Tl₂Al₂Sb₂O₇ (P-3m1, trigonal) by a calculation of effective masses (r²SCAN on HSE06's structure, without spin-orbit coupling) => direction-averaged hole mass 5.66 m_0, electron effective mass for density of states calculations 0.89 m_0, effective electron mass mn* in the direction of lowest mass 0.53 m_0, maximum directional electron effective mass 0.66 m_0, splitting between the lowest and next conduction bands at the conduction band minimum 1.12 eV, m*_DOS,h 14.78 m_0
BeHfF₆ (P1, triclinic) by rev-vdW-DF2 => net magnetization 0.00 μ_B/atom
LiAlH₄ (I-4, tetragonal) by r²SCAN, static, by perturbation theory => powder-averaged static SHG coefficient 0.58 pm/V, max. static d_eff (all polarizations parallel) 0.79 pm/V
BaSiF₆ (R-3m, rhombohedral) by DFT (r2SCAN) => ρ 4.44 g/cm³, decomposition energy (negative if stable) -159 meV atom⁻¹, cohesive energy Ec 5.34 eV/atom [observed: density = 4.29 g/cm³ (rhombohedral)]
Ba2AsCl (P3m1) by r²SCAN+rVV10 => compression modulus 29 GPa
BaMgGe₄ (P6/mmm, hexagonal) by DFT (r2SCAN) => solar absorptance of a flat surface 34 %, plasmonic quality factor −ε1/ε2 at 800 nm 0.91, reflectance (800 nm) 65 %, T_vis (daylight, 10 nm thick film) 23 %
TlSe₃Cl (P2, monoclinic) by r²SCAN+rVV10 => cell volume per atom 30.3 Å3/atom
Li₅VO₂F₄ (P-3m1, trigonal) by hybrid DFT (HSE06) => ΔEf -2.90 eV/atom
Cd₂SbCl (I-42d, tetragonal) by a learned potential, on a structure that the potential relaxed and DFT didn't => volume of the MLFF-optimized structure without DFT optimization 31.51 Å3/atom, energy of formation ΔEf from a machine-learned interatomic potential at the geometry optimized with that potential rather than DFT -0.438 eV/atom, machine-learned force field energy above the hull of competing phases (MLFF-optimised geometry, not optimised by DFT) 106 meV atom⁻¹
Ho5O7Cl (R-3m) by r²SCAN+D4 (remark: 4f moments left out) => net magnetization 0.00 μ_B/atom
KAsH₂ (Imm2, orthorhombic) by DFT (r2SCAN) => ΔEf -0.29 eV/atom
SrPb2Cl6 (P-62m) by vdW-DF-cx => cell volume per atom 24.8 Å3/atom
CaCdO₂ (I4₁/amd, tetragonal) by hybrid DFT (HSE06) => net magnetization 0.00 μ_B/atom
Sc₂PCl₂ (P-3m1, trigonal) by DFT (r2SCAN) => room-temperature resistivity 27.1 μΩ·cm
SrYO₂I (Cmcm, orthorhombic) by hybrid DFT (HSE06) => ΔEf -2.90 eV/atom
AlSnO(BO₃) (Pnma, orthorhombic) by the Bethe-Salpeter equation (on r²SCAN's bands) => lowest singlet exciton binding energy from the Bethe–Salpeter equation 0.588 eV, energy separation from S1 to the first bright excitonic state 48 meV, energy difference ΔE between the first non-dark singlet state and the lowest singlet state 48 meV, total oscillator strength of the first bright excitonic transition 4.85 per nm³, lowest bright exciton oscillator strength for optimally polarised light 14.5 per nm³, ΔEST 485.9 meV
Hf₂Si (I4/mcm, tetragonal) by DFT (PBEsol) => square-wire resistivity ρ (w = 8 nm, T = 300 K) 20.8 μΩ·cm
huntite-type LaSc₃(BO₃)₄ by DFT (r2SCAN) => cell volume per atom 11.1 Å3/atom [observed: LaSc3(BO3)4 (Cc): volume = 11.10 Å³/atom (diffraction)]
BaAu (Pnma) by DFT (PBEsol) => phonon-limited electrical resistivity at room temperature in the lowest-resistivity direction 34.08 μΩ·cm, resistivity anisotropy ρ_max/ρ_min 1.58, electron-phonon resistivity at 77 K in the Ziman approximation 10.37 μΩ·cm, phonon-limited temperature coefficient of resistivity α (300 K) 0.34 % per K, Drude relaxation time at room temperature 13.0 fs, PBEsol plasma energy 2.89 eV
Ni3ZnInGe (P-6m2), no spin by DFT (r2SCAN) => ρ 8.09 g/cm³, cohesive energy Ec 3.85 eV/atom, total density of states (TDOS) at EF 0.478 per eV per atom
orthorhombic LaTaO₄, start: r²SCAN by GW (G₀W₀@r²SCAN) => theoretical electronic band gap 5.36 eV
AgGaSiTe₄ (I-4, tetragonal) by r²SCAN+rVV10 => ρ 5.62 g/cm³, decomposition energy (negative if stable) -12 meV atom⁻¹, cohesive energy Ec 3.22 eV/atom
NbNiAl (F-43m, cubic) by DFT (r2SCAN) => net magnetization 0.00 μ_B/atom
BaCaGa4O8 (Imm2) by DFT (r2SCAN) => net magnetization 0.00 μ_B/atom
CaFeO₃ (R-3c, rhombohedral) by r²SCAN+U => ΔEf -2.22 eV/atom
LaAl (Cmcm) by DFT (PBEsol) => resistivity anisotropy ρ_max/ρ_min 2.30, phonon-limited electrical resistivity at room temperature in the lowest-resistivity direction 36.32 μΩ·cm, square-wire resistivity ρ (w = 8 nm, T = 300 K) 56.5 μΩ·cm, Drude relaxation time at room temperature 14.9 fs, PBEsol plasma energy 2.55 eV, electron-phonon resistivity at 77 K in the Ziman approximation 9.72 μΩ·cm
LiCd₂InTe₄ (I-42m, tetragonal) by r²SCAN+rVV10 => ΔEf -0.63 eV/atom
ZnGe₂As₂S₂ (P-3m1, trigonal) by r²SCAN+rVV10 => theoretical electronic band gap 1.20 eV
Li3Cu2P2 (R-3m) by r²SCAN, for the best-conducting or the mean polarisation => energy ħω_pl of the lowest plasma resonance (highest-conductivity or mean polarisation) 1.81 eV
K2PbF6 (P-3m1) by DFT (r2SCAN) => electronic dielectric constant 2.22, lowest zone-centre optical mode frequency -56 cm⁻¹, max. Gamma-point phonon frequency (incl. LO/TO splitting) 527 cm⁻¹
RhSbTe (P2₁3, cubic) by optB86b-vdW => ΔEf -0.48 eV/atom
AcPd₃ (Pm-3m, cubic) by DFT (r2SCAN) => ρ 11.51 g/cm³, decomposition energy (negative if stable) 2 meV atom⁻¹, cohesive energy Ec 4.71 eV/atom, total density of states (TDOS) at EF 0.21 per eV per atom